DFT results

According to DFT-HSE06, SrAl<sub>2</sub>S<sub>4</sub> (strontium thioaluminate) (Cccm) has a theoretical E<sub>gap</sub> of 2.40 eV. According to DFT-HSE06, CdMg<sub>4</sub>Te<sub>5</sub> (P3m1) has a theoretical E<sub>gap</sub> of 2.49 eV. According to DFT-r2SCAN, SiW (Pnma) has a theoretical E<sub>gap</sub> of 0.00 eV. At the DFT-HSE06 level, BaSiO<sub>3</sub> (barium metasilicate) (Pnma) shows a theoretical E<sub>gap</sub> of 5.32 eV. According to DFT-HSE06, hexagonal neodymia (remark: 4f levels left out) has a theoretical E<sub>gap</sub> of 5.27 eV. When it is measured, the band gap is 4.6 eV. At the GW (G0W0 from r²SCAN) level, GaSiTe (R-3m) (start: r²SCAN) shows a theoretical E<sub>gap</sub> of 1.47 eV. According to DFT-HSE06, SiTe<sub>8</sub>W<sub>4</sub> (F-43m) has a theoretical E<sub>gap</sub> of 0.00 eV. At the DFT-r2SCAN level, KZr2O2N (R3m) shows a theoretical E<sub>gap</sub> of 0.00 eV. According to DFT-HSE06, CsRbBa2Hf2Ta2O12 (P-4m2) has a theoretical E<sub>gap</sub> of 4.31 eV. At the DFT-HSE06 level, CF<sub>16</sub>Zn<sub>6</sub> (I-43m) shows a theoretical E<sub>gap</sub> of 6.82 eV. At the DFT-r2SCAN level, CdHg<sub>2</sub>S<sub>4</sub>Zn (P222<sub>1</sub>) shows a theoretical E<sub>gap</sub> of 0.50 eV. At the DFT-r2SCAN level, Ti3CdTlB4 (R3m) shows a theoretical E<sub>gap</sub> of 0.00 eV. At the DD-r²SCANH with spin-orbit coupling level, Al<sub>4</sub>CaO<sub>12</sub>Sr<sub>6</sub>Te (P4/mmm) shows a theoretical E<sub>gap</sub> of 2.45 eV. At the DFT-r2SCAN level, FLa<sub>2</sub>N (I4<sub>1</sub>/amd) shows a theoretical E<sub>gap</sub> of 0.00 eV. According to DD-r²SCANH with spin-orbit coupling, CrInNbO<sub>7</sub> (P3) has a theoretical E<sub>gap</sub> of 3.65 eV. According to DFT-HSE06, La<sub>15</sub>O<sub>16</sub>S<sub>8</sub>Se<sub>4</sub>Tc (Pm) has a theoretical E<sub>gap</sub> of 2.45 eV. At the DFT-r2SCAN level, Al<sub>4</sub>CuF<sub>16</sub>H<sub>15</sub>N<sub>4</sub> (P1) shows a theoretical E<sub>gap</sub> of 3.66 eV. At the DFT-r2SCAN level, MnO<sub>3</sub>Ta (R-3) shows a theoretical E<sub>gap</sub> of 0.00 eV. According to DFT-HSE06, CuIn<sub>6</sub>Rh<sub>5</sub> (Pmmn) has a theoretical E<sub>gap</sub> of 0.00 eV. According to an optimally tuned hybrid with spin-orbit coupling, Ba<sub>2</sub>In<sub>2</sub>O<sub>5</sub> (barium indate) (Ima2) has a theoretical E<sub>gap</sub> of 2.76 eV. In experiments on Ba2In2O5 (Ima2), the optical gap is 2.94 eV (at an unstated temperature, by diffuse reflectance spectroscopy, on a polycrystal). According to DFT-HSE06, Ge<sub>7</sub>O<sub>16</sub>Si (Pmmm) has a theoretical E<sub>gap</sub> of 4.07 eV. According to DFT-r2SCAN, aragonite-type lanthanum borate has a theoretical E<sub>gap</sub> of 5.25 eV. According to DFT-HSE06, Co<sub>2</sub>La<sub>4</sub>LiNaO<sub>12</sub> (P-1) has a theoretical E<sub>gap</sub> of 1.80 eV. According to r²SCAN+rVV10, Lu<sub>2</sub>S<sub>3</sub> (lutetium(III) sulfide) (Fddd) has a theoretical E<sub>gap</sub> of 1.91 eV. In the lab, Lu2S3 (R-3c) shows a band gap of 3.2 eV. At the DFT-HSE06 level, La<sub>3</sub>Li<sub>3</sub>O<sub>12</sub>Te<sub>2</sub> (Ia-3d) shows a theoretical E<sub>gap</sub> of 5.11 eV. At the r²SCANh level, thoreaulite (O<sub>6</sub>SnTa<sub>2</sub>) shows a theoretical E<sub>gap</sub> of 3.03 eV. According to DFT-HSE06, CeO<sub>6</sub>Ra<sub>2</sub>Ru (Fm-3m) has a theoretical E<sub>gap</sub> of 1.85 eV. At the DFT-HSE06 level, EuLi<sub>3</sub>NNb<sub>20</sub>O<sub>31</sub> (P1) shows a theoretical E<sub>gap</sub> of 0.50 eV. At the DD-RSH-CAM with spin-orbit coupling level, GaGeS<sub>2</sub> (P-3m1) shows a theoretical E<sub>gap</sub> of 0.81 eV. At the DFT-HSE06 level, MoO3 (P212121) shows a theoretical E<sub>gap</sub> of 3.11 eV. When MoO3 (α, Pnma) is measured, the band gap is 3.1 eV. According to G0W0 with spin-orbit coupling, F<sub>4</sub>Ga<sub>8</sub>O<sub>12</sub>Pb (C2/m) has a theoretical E<sub>gap</sub> of 3.70 eV. According to DFT-HSE06, K<sub>2</sub>MgSn (P6<sub>3</sub>/mmc) has a theoretical E<sub>gap</sub> of 0.14 eV.